Benchmark for PbCl4 (C2/c)

Volume
- calculated, r2SCAN+rVV10: 29.48 Å³/atom
- calculated, MACE-MPA-0+D3(BJ) (machine-learned potential): 30.32 Å³/atom
- calculated, LDA+SOC: 26.67 Å³/atom
- calculated, PBEsol+D3(BJ): 26.89 Å³/atom
- calculated, rVV10: 29.14 Å³/atom
- calculated, r2SCAN+D3(BJ): 30.38 Å³/atom
- calculated, HSE06+D3(BJ): 30.22 Å³/atom
- measured: 30.40 Å³/atom (150 K, diffraction)